La6Pd6P17 (I-43m): theory against experiment

### Volume
| source | value | notes |
|---|---|---|
| r²SCAN | 19.82 Å³/atom | calculated |
| expt. | 19.46 Å³/atom | diffraction |